Simulation summary

Compound; Space group; System; Functional; Remark; Result; lab value
TiNb3C2N2; P3m1; -0.5% biaxial strain in the (0001) plane; DFT (PBE); -; volume 11 Å³/atom; -
MgZnSc4Se8; F-43m; -; PET-OMat-S (machine-learned potential); -; formation energy -1.5 eV/atom; -
In₂PSb; #115; -; DFT (PBE); -; formation energy -0.1 eV/atom; -
Th₃B₂C₃; #10; -2% strain applied along the [001] axis; DFT (r2SCAN); -; "lattice constant a 3.762 Å; lattice constant b 3.803 Å; lattice constant c 9.063 Å; density 9.784 g/cm³; mean distance to the nearest neighbour 2.051 Å; shortest distance from Th to its first shell of neighbours 2.459 Å"; "Th3B2C3 (P2/m): a = 3.703 Å (single crystal, single-crystal X-ray diffraction, on the paper's own axes); unstrained Th3B2C3 (P2/m): density 9.94 g/cm³ (from unit cell)"
cesium dihydrogen phosphate; #11; +0.75% (001) biaxial strain; DFT (PBE); -; "longest distance from O to its first shell of neighbours 1.569 Å; strain normal to the (001) plane -0.665 %"; -
BiFeO3; P4mm; +3% biaxial strain in the (001) plane; rev-vdW-DF2; -; "lattice constant a 3.826 Å; lattice constant c 4.539 Å; density 7.817 g/cm³; mean distance to the nearest neighbour 2.005 Å; shortest distance from Fe to its first shell of neighbours 1.845 Å; longest distance from Fe to its first shell of neighbours 1.996 Å"; unstrained BiFeO3 (rhombohedral R3c): density 8.33 g/cm³ (powder, X-ray density, XRD Rietveld)
Mg₅Zn₂O₇; #12; +3% strain applied along the [010] axis; MACE-MPA-0+D3(BJ) (machine-learned potential); -; volume 10 Å³/atom; -
AlNi; R-3m; -; EAM (force field); "doubtful: it relaxed to a cell whose proportions differ from the given one's by over 8%; without LO-TO splitting"; highest zone-center phonon 296 cm-1; -
CoAu₂Cu; #12; -; RPBE; -; lowest optical phonon at the zone centre (negative if imaginary) 85.49 cm⁻¹; -
InGaN₂; #156; -; vdW-DF-C09; -; theoretical band gap 0.2 eV; In0.5Ga0.5N (alloy, wurtzite, P63mc): band gap 1.75 eV (film, 295 K, optical absorption)
MnCoNi₂; #47; -1% strain applied along the [100] axis; DFT (PBEsol); -; "density of states within about 0.4 eV of the Fermi level 1.278 states/eV per atom; largest spin moment on one atom 2.692 μB; energy relative to the unstrained cell 1.040 meV/atom; uniaxial stress, positive in tension -3.031 GPa"; -
cubic zirconia; -; -; DFT (PBEsol); -; "lattice constant a 5.064 Å; density 6.301 g/cm³; mean distance to the nearest neighbour 2.193 Å"; a = 5.124 Å (cubic), density 5.89 g/cm³ (cubic, single crystal, synthetic gem cubic zirconia)
Ru₃Co₆Cu₅; #156; under uniaxial strain of +1% in the [0001] direction, other dimensions fixed; DFT (PBEsol); -; theoretical band gap 0.0 eV; -
Hf₄ZrTa₅Si₆; #143; +3.6% (0001) biaxial strain; PET-OMat-S (machine-learned potential); -; "energy relative to the unstrained cell 45.65 meV/atom; mean in-plane stress, positive in tension 11.09 GPa"; -
Hf₂Zr₂C₃P; #166; -; DFT (r2SCAN); -; density of states within about 0.2 eV of the Fermi level 0.142 states/eV per atom; -
TaNbC₂; #174; -; DFT (PBE); -; formation energy -0.1 eV/atom; -
tungsten mononitride; #186; -; r²SCAN+rVV10; doubtful; mean Fermi velocity 4.149 10⁵ m/s; -
MgSiO3; R3c; +2.4% biaxial strain in the (0001) plane; PBE0@PBE; -; theoretical band gap 7.1 eV; unstrained MgSiO3 (enstatite, Pbca): band gap 8.8 eV (300 K, normal-incidence specular reflectance)
MoPtSi; #216; cell parameters taken from MoNiSi; MACE-MPA-0 (machine-learned potential); -; bulk modulus 391 GPa; -
LaTiO2Se; P4/mmm; -; vdW-DF-C09; -; density of states within about 0.2 eV of the Fermi level 0.387 states/eV per atom; -
Al₂PSb; #156; under uniaxial strain of -1.5% in the [11-20] direction, other dimensions fixed; GW (G0W0 from PBE); -; theoretical band gap 1.0 eV; -
ScInN2; R-3m; +3% biaxial strain in the (10-10) plane; DFT (PBE); -; "energy relative to the unstrained cell 23.16 meV/atom; mean in-plane stress, positive in tension 9.296 GPa"; -
GaAlO3; Cm; -2% biaxial strain in the (001) plane; DFT (PBEsol); -; "energy relative to the unstrained cell 8.878 meV/atom; mean in-plane stress, positive in tension -6.755 GPa"; -
2H-tin disulfide; -; -1% (0001) biaxial strain; MACE-MPA-0+D3(BJ) (machine-learned potential); without LO-TO splitting; highest zone-center phonon 327 cm-1; unstrained SnS2 (P-3m1): highest zone-centre phonon 339 cm⁻¹ (single crystal, room-temperature far-infrared reflectivity)
In₄Se₃S; #156; P3m1 ordering, 0% unlike pairs; DFT-LDA; doubtful: it includes the strain energy of another functional's geometry; energy relative to the P3m1 order with 17% unlike pairs -0.270 meV/atom; -
potassium hexachloromolybdate(IV); #225; +2.25% (111) biaxial strain, out-of-plane dimension fixed; DFT (PBEsol); -; "density of states within about 0.2 eV of the Fermi level 0.579 states/eV per atom; spin polarisation near the Fermi level 100 %; largest spin moment on one atom 1.564 μB; energy relative to the unstrained cell 1.164 meV/atom; mean in-plane stress, positive in tension 0.773 GPa"; -
TiPt₃Si₄; #6; 6 GPa; PET-OMAD-S (machine-learned potential); -; volume 14 Å³/atom; -
PdPt5GeSi5; Pmm2; -; DFT (PBEsol); -; formation energy -0.6 eV/atom; -
Co₃PdSi₄; #146; -2% (10-10) biaxial strain; DFT (r2SCAN); -; density of states within about 0.2 eV of the Fermi level 0.396 states/eV per atom; -
GeSi2C2Sn; P3m1; -; DFT (PBEsol); -; density of states within about 0.4 eV of the Fermi level 0.118 states/eV per atom; -
C54 TiGe2; Fddd; -; DFT (r2SCAN); -; density of states within about 0.2 eV of the Fermi level 0.327 states/eV per atom; -
BAlP₂; #115; sheared by +3% between the [110] and [001] axes; HSE06@PBE; -; theoretical smallest direct gap 1.440 eV; -